Formula	Space group	System	Functional	Calculated direct gap E_g,dir [eV]	experiment
hexagonal AgI	P6₃mc	P63mc starting geometry	vdW-DF	1.722	AgI (wurtzite, P63mc): band gap 2.8 eV (300 K)
trigonal PbCdSe₂	P3m1	-	DFT (PBE)	1.617	-
monoclinic I₂O₅	P2₁/c	(010) biaxial strain, ε = +1.5%	vdW-DF-C09	2.620	-
monoclinic ordered MgGe₀.₅Si₀.₅N₂	Pc	uniaxially strained by +1% along [100]	HSE06@PBE	5.149	-
Al2PAs	P3m1	-2% uniaxial strain along [0001]	HSE06@PBE	2.546	-
CuAu-ordered Ga₀.₅Al₀.₅N	P4̄m2	(110) biaxial strain, ε = -1%	GW (G₀W₀@PBE)	3.878	-
ScAsSe₂Te	-	2D sheet, same cell size and shape as ScSbSe₂Te	HSEsol	0.587	-
trigonal ScGeBi₃S₇	P3m1	-	DFT-LDA	0.854	-
tetragonal Ba₂ScTaO₆	P4/mmm	-	DFT (PBE)	1.299	Ba2ScTaO6 (Fm-3m): band gap 4.66 eV (powder, diffuse reflectance)
willemite-II Si₃N₄	-	-	DFT-LDA	4.085	Si3N4 (γ, spinel, Fd-3m): band gap 5.05 eV
Ta2O5	Pmmn	+1% biaxial strain in the (100) plane	PBEsol0	5.067	unstrained Ta2O5 (Amm2): band gap 4.0 eV (powder, diffuse reflectance)
trigonal ordered W₀.₂₅Mo₀.₇₅SeTe	P3m1	-	RPBE	0.899	-